We ran DFT (r2SCAN) on SrMnCdP in P4/nmm and found that its average volume per atom is 24 Å^3/atom.
We ran DFT-PBEsol on HgLiCsF$_{6}$ in P312 and found that its average volume per atom is 19 Å^3/atom.
We ran DFT (LDA) on InY$_{4}$S$_{3}$ in I4/mmm and found that its average volume per atom is 22 Å^3/atom.
When TiZr$_{4}$ScGe$_{4}$ in P4/m is calculated with DFT (r2SCAN), the average volume per atom is 19 Å^3/atom.
When CoTa$_{7}$ in Pm-3 ((001)-plane biaxial strain: +1.5%) is calculated with DFT (r2SCAN), the average volume per atom is 18 Å^3/atom.
We ran MACE-MPA-0+D3(BJ) (machine-learned potential) on MoW$_{3}$S$_{8}$ in Imm2 and found that its average volume per atom is 18 Å^3/atom.
In the lab, Y2Al3Si2 (C2/m) shows a volume of 19.11 Å³/atom (293 K, diffraction). When Y2Al3Si2 in C2/m is calculated with DFT (LDA), the average volume per atom is 18 Å^3/atom.
Experimentally, unstrained CoB (Pnma) has a volume of 7.86 Å³/atom (diffraction). We ran DFT-PBEsol on cobalt monoboride in Pnma ((100)-plane biaxial strain: +0.75%) and found that its average volume per atom is 8 Å^3/atom.
When Cu$_{3}$Pt$_{4}$ in R3 is calculated with MEAM (force field), the average volume per atom is 14 Å^3/atom.
We ran PET-OMat-S (machine-learned potential) on Ga$_{3}$PdPt$_{2}$LaCa$_{2}$ in Amm2 and found that its average volume per atom is 21 Å^3/atom.
When RhHfP in Pnma ((001)-plane biaxial strain: +3%) is calculated with DFT-PBEsol, the average volume per atom is 15 Å^3/atom.
When Ga2Al4P5As in P3m1 is calculated with GFN1-xTB (tight binding), the average volume per atom is 22 Å^3/atom.
When As$_{2}$SO$_{2}$ in C2 ((001)-plane biaxial strain: +1.5%) is calculated with PET-MAD-S 1.6+D3(BJ) (machine-learned potential), the average volume per atom is 20 Å^3/atom.
As measured, unstrained Al (Fm-3m) has a volume of 16.60 Å³/atom (diffraction). We ran PET-MAD-S 1.6 (machine-learned potential) on dhcp Al in P63/mmc (+1.5% biaxial strain in the (0001) plane) and found that its average volume per atom is 16 Å^3/atom.
When Si5Ge3Sn2 in Cm is calculated with DFT-PBEsol, the average volume per atom is 23 Å^3/atom.
In the lab, unstrained Ga2Se3 (Cc) shows a volume of 24.56 Å³/atom (diffraction). We ran DFT-PBEsol on monoclinic gallium(III) selenide (under uniaxial strain of -0.5% in the [010] direction) and found that its average volume per atom is 24 Å^3/atom.
We ran EAM (force field) on FeAg$_{8}$ in I4/mmm (remark: not the ground state) and found that its average volume per atom is 17 Å^3/atom.
When Fe2NiRhGe8 in Immm is calculated with DFT-PBEsol, the average volume per atom is 17 Å^3/atom.
When Zn$_{3}$Mg$_{3}$S$_{2}$Se$_{4}$ in P3m1 is calculated with PET-OMat-S+D3(BJ) (machine-learned potential), the average volume per atom is 23 Å^3/atom.
As measured, Ti2Cu3 (I4/mmm) has a volume of 13.77 Å³/atom (diffraction). We ran DFT (LDA) on Ti2Cu3 in I4/mmm (remark: doubtful) and found that its average volume per atom is 13 Å^3/atom.
When h-RuZrAs is calculated with AM05, the average volume per atom is 16 Å^3/atom.
When InPt$_{2}$Cr in P4/mmm ((001)-plane biaxial strain: +2.4%) is calculated with DFT-PBEsol, the average volume per atom is 16 Å^3/atom.
When unstrained In2Te3 (F-43m) is measured, the volume is 35.18 Å³/atom (diffraction). We ran HSE06+D3(BJ) on Bi2Te3-type indium(III) telluride (under uniaxial strain of +2.25% in the [11-20] direction) and found that its average volume per atom is 29 Å^3/atom.
When C$_{16}$H$_{14}$IN$_{3}$S$_{2}$ in P1 (at 6 GPa) is calculated with r2SCAN+D3(BJ)-ATM, the average volume per atom is 9 Å^3/atom.
Experiment gives unstrained Gd2O3 (Ia-3) a volume of 15.70 Å³/atom (diffraction). We ran rigid-ion Morse (force field) on A-type gadolinium oxide ((10-10)-plane biaxial strain: +1%) and found that its average volume per atom is 15 Å^3/atom.
When Co$_{3}$MoSi$_{5}$ in I-4m2 is calculated with DFT-PBEsol, the average volume per atom is 13 Å^3/atom.
When Ga$_{6}$Sr$_{4}$O$_{12}$S in I-43m ((001)-plane biaxial strain: +1.5%) is calculated with PET-OMat-S (machine-learned potential), the average volume per atom is 19 Å^3/atom.
When In$_{2}$CoAu$_{2}$Ag in P3m1 is calculated with DFT (r2SCAN), the average volume per atom is 17 Å^3/atom.
We ran DFT (r2SCAN) on InCo$_{2}$Y$_{2}$ in Immm and found that its average volume per atom is 21 Å^3/atom.
When Ce3Co2Zn2 in C2/m (at 3 GPa) is calculated with PET-OMat-S (machine-learned potential), the average volume per atom is 20 Å^3/atom.
When Cd3ZnSeTe3 in P3m1 is calculated with DFT (r2SCAN), the average volume per atom is 32 Å^3/atom.
When Ga$_{5}$FeOs$_{4}$ in P4/mmm is calculated with DFT-PBEsol, the average volume per atom is 13 Å^3/atom.